DFT results

Formula	Symmetry	System	Theory	Remark	Result	observed
Ba2LaRuO6	P-1, triclinic	Mg(La) center, 1 in 4	vdW-DF-C09	not the ground state	total spin magnetic moment of the cell 10.91 μB	-
B20 CoSi	P213	Ag substituting for Si, 3.12% Ag	r2SCAN+rVV10	doubtful: the moment doesn't fit the electron count, so bands are partly filled on this k-mesh	total spin magnetic moment of the cell 3.942 μB; maximum spin magnetic moment on a single atom 0.710 μB	-
Tl$_{3}$TiOF$_{5}$	P1, No. 1	$\mathrm{Sb_{Ti}}$ defect, 1-in-4 replacement	r2SCAN+rVV10	-	total spin magnetic moment of the cell 1 μB; maximum spin magnetic moment on a single atom 0.167 μB	-
SrCaSn$_{2}$Te$_{4}$	P2/m, No. 10	neutral $\mathrm{Sn_{Te}}$ defect (next to 2 Ca, 3 Sn and 1 Sr), 32-atom simulation cell	DFT (PBEsol)	doubtful	total spin magnetic moment of the cell 0.309 μB; maximum spin magnetic moment on a single atom 0.049 μB	-
CuBS2	I-42d	Re substituting for Cu, 1 in 8	N12	doubtful: the moment doesn't fit the electron count, so bands are partly filled on this k-mesh	total spin magnetic moment of the cell 0.665 μB; maximum spin magnetic moment on a single atom 0.362 μB	-
kesterite-type Cu$_{2}$ZnSnS$_{4}$	-	$\mathrm{Cr_{Zn}}$ defect, 1-in-4 replacement	DFT (PBEsol)	-	total spin magnetic moment of the cell 3.926 μB; maximum spin magnetic moment on a single atom 3.134 μB	-
Ba$_{3}$NiO$_{4}$	R-3c, No. 167	$\mathrm{S_{O}}$ defect (next to 6 Ba), 1-in-16 replacement	r2SCAN meta-GGA	-	total spin magnetic moment of the cell 8 μB; maximum spin magnetic moment on a single atom 1.431 μB	-
CaGa$_{2}$O$_{4}$	Fd-3m, No. 227	$\mathrm{Na_{Ca}}$ defect, 1-in-4 replacement	optB86b-vdW	-	total spin magnetic moment of the cell 0.999 μB; maximum spin magnetic moment on a single atom 0.167 μB	-
Ba$_{2}$RuH$_{6}$	Fm-3m, No. 225	neutral $\mathrm{Vac_{Ru}}$ defect, 36-atom simulation cell	SCAN+rVV10	-	total spin magnetic moment of the cell 2 μB; maximum spin magnetic moment on a single atom 0.557 μB	-
KCr$_{3}$S$_{5}$	C2/m, No. 12	neutral $\mathrm{Vac_{Cr}}$ defect (site 4 of 4), 36-atom simulation cell	TASK	not the ground state	total spin magnetic moment of the cell 30 μB; maximum spin magnetic moment on a single atom 3.320 μB	-
ordered In$_{0.75}$Ga$_{0.25}$N	P-4m2, No. 115	$\mathrm{Pb_{Ga}}$ defect, 1-in-8 replacement	DFT (PBEsol)	doubtful: the moment doesn't fit the electron count, so bands are partly filled on this k-mesh	total spin magnetic moment of the cell 0.750 μB; maximum spin magnetic moment on a single atom 0.087 μB	-
CoB2SnO6	R-3	Sb substituting for Sn, 1 in 4	r2SCAN meta-GGA	doubtful	total spin magnetic moment of the cell 11 μB	-
Cu2Al2STe3	C2	Cl substituting for S, 1 in 4	HLE16	doubtful	total spin magnetic moment of the cell 0.991 μB	-
ordered CdS$_{0.25}$Se$_{0.75}$	Pmn2$_{1}$, No. 31	$\mathrm{Sb_{Se}}$ defect (site 1 of 2), 1-in-12 replacement	r2SCAN meta-GGA	-	total spin magnetic moment of the cell 1 μB; maximum spin magnetic moment on a single atom 0.314 μB	-
RaCa2Sb2	P-3m1	S substituting for Sb, 1 in 12	r2SCAN meta-GGA	doubtful	total spin magnetic moment of the cell 0.298 μB; maximum spin magnetic moment on a single atom 0.010 μB	-
Bi$_{2}$Fe$_{4}$O$_{9}$	Pmc2$_{1}$, No. 26	-	r2SCAN meta-GGA	-	total spin magnetic moment of the cell 40 μB; maximum spin magnetic moment on a single atom 4.079 μB	Bi2Fe4O9 (Pbam): ordered moment 3.73 μB (single crystal, for Fe, 15 K, single-crystal neutron diffraction)
AgCd$_{2}$GaSe$_{4}$	I-42m, No. 121	$\mathrm{As_{Se}}$ defect, 1-in-16 replacement	DFT (PBEsol)	doubtful	total spin magnetic moment of the cell 0.353 μB; maximum spin magnetic moment on a single atom 0.070 μB	-
Sr3InCrO6	R-3c	Tl substituting for In, 1 in 4	r2SCAN+rVV10	not the ground state	total spin magnetic moment of the cell 12 μB; maximum spin magnetic moment on a single atom 2.534 μB	-
AgAlO$_{2}$	P6$_{3}$/mmc, No. 194	$\mathrm{Co_{Ag}}$ defect, 1-in-8 replacement	SCAN+rVV10	-	total spin magnetic moment of the cell 2 μB; maximum spin magnetic moment on a single atom 2.008 μB	-
Ca$_{2}$VO$_{3}$	C2/m, No. 12	neutral $\mathrm{Va_{Ca}}$ defect, 48-atom simulation cell	MS-PBEl	-	total spin magnetic moment of the cell 0.089 μB; maximum spin magnetic moment on a single atom 2.459 μB	-
Sc$_{2}$MnS$_{4}$	C2/m, No. 12	$\mathrm{Au_{Mn}}$ defect, 1-in-4 replacement	DFT (PBEsol)	-	total spin magnetic moment of the cell 4.035 μB; maximum spin magnetic moment on a single atom 4.050 μB	-
tetragonal LaNbO$_{4}$	-	$\mathrm{Ru_{Nb}}$ defect, 1-in-8 replacement	r2SCAN+rVV10	-	total spin magnetic moment of the cell 1 μB; maximum spin magnetic moment on a single atom 0.518 μB	-
1T-HfS$_{2}$	-	$\mathrm{Ge_{S}}$ defect, 5.56% Ge-doped	BEEF-vdW	doubtful	total spin magnetic moment of the cell 1.999 μB; maximum spin magnetic moment on a single atom 0.491 μB	-
Ba$_{4}$HfO$_{6}$	R-3c, No. 167	$\mathrm{Ta_{Hf}}$ defect, 1-in-4 replacement	DFT-LDA	doubtful	total spin magnetic moment of the cell 0.489 μB; maximum spin magnetic moment on a single atom 0.045 μB	-